Simulation summary

Li$_2$MgNb$_2$O$_7$ (space group I4/mmm, No. 139) by MACE-MPA-0 (machine-learned potential) (remark: without LO-TO splitting) → maximum zone-center phonon frequency (no LO-TO splitting) 808 cm⁻¹
Cu$_5$Ir (space group C2/m, No. 12) by SevenNet-0 (machine-learned potential) (remark: without LO-TO splitting) → maximum zone-center phonon frequency (no LO-TO splitting) 247 cm⁻¹
HfO$_9$Pb$_3$Zr$_2$ (space group Cmmm, No. 65) by SevenNet-0 (machine-learned potential) (remark: without LO-TO splitting) → maximum zone-center phonon frequency (no LO-TO splitting) 785 cm⁻¹
Heusler Co$_2$FeIn, at 6 GPa by PBEsol (remark: without LO-TO splitting) → maximum zone-center phonon frequency (no LO-TO splitting) 260 cm⁻¹
Sn4Ge5C (space group R3m) by PET-MAD-S 1.6 (machine-learned potential) (remark: without LO-TO splitting) → maximum zone-center phonon frequency (no LO-TO splitting) 600 cm⁻¹
aluminium tantalate (space group Pbcn, No. 60), +1.6% biaxial strain in the (010) plane by PBEsol (remark: without LO-TO splitting) → maximum zone-center phonon frequency (no LO-TO splitting) 828 cm⁻¹
silicon dioxide (space group Fd-3m, No. 227) by PET-OMAD-S+D3(BJ) (machine-learned potential) (remark: without LO-TO splitting) → maximum zone-center phonon frequency (no LO-TO splitting) 1188 cm⁻¹ [experiment: SiO2 (rutile (stishovite), P42/mnm): highest zone-centre phonon 967 cm⁻¹ (Raman scattering)]
Al$_4$As$_2$NP (space group I-4, No. 82) by GFN1-xTB (tight binding) (remark: without LO-TO splitting) → maximum zone-center phonon frequency (no LO-TO splitting) 458 cm⁻¹
marcasite-type ruthenium diantimonide, -0.75% biaxial strain in the (100) plane by PET-OMat-S (machine-learned potential) (remark: without LO-TO splitting) → maximum zone-center phonon frequency (no LO-TO splitting) 241 cm⁻¹
wurtzite GaSb (space group P63mc) by r2SCAN (remark: without LO-TO splitting) → maximum zone-center phonon frequency (no LO-TO splitting) 226 cm⁻¹ [experiment: GaSb (F-43m): highest zone-centre phonon 226 cm⁻¹ (by Raman scattering, on a bulk sample)]
cubic PbTiO3 (space group Pm-3m), at 16 GPa by PET-OMat-S (machine-learned potential) (remark: without LO-TO splitting) → maximum zone-center phonon frequency (no LO-TO splitting) 550 cm⁻¹ [experiment: PbTiO3 (tetragonal, P4mm) at ambient pressure: highest zone-centre phonon 794 cm⁻¹ (single crystal, A1(LO3) mode, Raman)]
TiWC2 (space group R-3m) by MACE-MPA-0 (machine-learned potential) (remark: without LO-TO splitting) → maximum zone-center phonon frequency (no LO-TO splitting) 658 cm⁻¹